## FeI₂ (space group Pnnm, no. 58)
r²SCAN+U results
site magnetic moment (max.): 3.64 μ_B
volume magnetization μ_0M: 0.00 T
energy change from FM to the most stable non-FM ordering: -32 meV per magnetic atom
experiment: FeI2 (CdI2 type, P-3m1): ordered moment = 3.7 μB (for Fe)

## BRh₃Sc (space group P6₃/mmc, no. 194)
r2SCAN meta-GGA results
remark: the magnetic order is undecided
site magnetic moment (max.): 0.07 μ_B
volume magnetization μ_0M: 0.03 T
absolute spin polarisation at the Fermi level: 0.0 %
energy change from FM to the most stable non-FM ordering: 0.0 meV per magnetic atom

## FeHO₂ (space group Pca2₁, no. 29)
r2SCAN meta-GGA results
site magnetic moment (max.): 3.73 μ_B
volume magnetization μ_0M: 0.00 T
energy change from FM to the most stable non-FM ordering: -308 meV per magnetic atom
experiment: FeHO2 (Pnma): ordered moment = 3.64 μB (for Fe, at 65 K, by neutron diffraction, on a powder); FeHO2 (goethite, Pnma): saturation magnetisation = 0.0025 T (weak parasitic ferromagnetism, approximate)

## MnGa2 (space group Cmmm)
r²SCAN+rVV10 results
site magnetic moment (max.): 3.55 μ_B
volume magnetization μ_0M: 0.00 T
absolute spin polarisation at the Fermi level: 0.0 %
energy change from FM to the most stable non-FM ordering: -32.8 meV per magnetic atom

## Al₂CrS₄ (space group I222, no. 23)
r2SCAN meta-GGA results
site magnetic moment (max.): 3.33 μ_B
volume magnetization μ_0M: 0.31 T
energy change from FM to the most stable non-FM ordering: 3 meV per magnetic atom

## CrF₄K₂ (space group P2₁/c, no. 14)
r²SCAN+U+rVV10 results
remark: the magnetic order is undecided
site magnetic moment (max.): 3.05 μ_B
volume magnetization μ_0M: 0.41 T
energy change from FM to the most stable non-FM ordering: 0.0 meV per magnetic atom

## Co₃O₆Sb (space group R3, no. 146)
r²SCAN+U results
site magnetic moment (max.): 2.58 μ_B
volume magnetization μ_0M: 0.00 T

## RbMnI3 (space group Imma)
r2SCAN meta-GGA results
site magnetic moment (max.): 4.51 μ_B
volume magnetization μ_0M: 0.00 T
energy change from FM to the most stable non-FM ordering: -43 meV per magnetic atom

## Ge₄Ir₄U₃ (space group P4̄m2, no. 115)
r2SCAN meta-GGA results
site magnetic moment (max.): 2.42 μ_B
volume magnetization μ_0M: 0.12 T
absolute spin polarisation at the Fermi level: 10 %
energy change from FM to the most stable non-FM ordering: -63 meV per magnetic atom

## Br₆Cs₂CuFe (space group I4/mmm, no. 139)
r²SCAN+rVV10 results
site magnetic moment (max.): 3.81 μ_B
volume magnetization μ_0M: 0.00 T
energy change from FM to the most stable non-FM ordering: -107 meV per magnetic atom

## CaO₅V₂ (space group Pmmn, no. 59)
r2SCAN meta-GGA results
site magnetic moment (max.): 0.69 μ_B
volume magnetization μ_0M: 0.00 T
energy change from FM to the most stable non-FM ordering: -19 meV per magnetic atom

## Co₂FeMnP₂ (space group Pmn2₁, no. 31)
DFT (PBE) results
site magnetic moment (max.): 2.62 μ_B
volume magnetization μ_0M: 0.89 T
absolute spin polarisation at the Fermi level: 18 %
energy change from FM to the most stable non-FM ordering: 123 meV per magnetic atom

## CaGd₂N₂ (space group P4/nmm, no. 129)
r2SCAN meta-GGA results
site magnetic moment (max.): 6.96 μ_B
volume magnetization μ_0M: 1.74 T
absolute spin polarisation at the Fermi level: 39 %
energy change from FM to the most stable non-FM ordering: 12 meV per magnetic atom

## UAu2Si2 (space group I4/mmm)
DFT (PBE) results
site magnetic moment (max.): 2.41 μ_B
volume magnetization μ_0M: 0.00 T
absolute spin polarisation at the Fermi level: 0.0 %
energy change from FM to the most stable non-FM ordering: -23 meV per magnetic atom
experiment: ordered moment = 0.9 μB (for U, give or take 0.1, in an up-up-down pattern of equal moments, at 2 K, by neutron diffraction and magnetisation, on a single crystal)

## As₂Fe₂Mg (space group P2₁/m, no. 11)
r2SCAN meta-GGA results
site magnetic moment (max.): 2.85 μ_B
volume magnetization μ_0M: 0.00 T
energy change from FM to the most stable non-FM ordering: -105 meV per magnetic atom

## MnNiO₆Sr₂ (space group Fm3̄m, no. 225)
r2SCAN meta-GGA results
site magnetic moment (max.): 2.57 μ_B
volume magnetization μ_0M: 0.40 T
absolute spin polarisation at the Fermi level: 4 %
energy change from FM to the most stable non-FM ordering: 23 meV per magnetic atom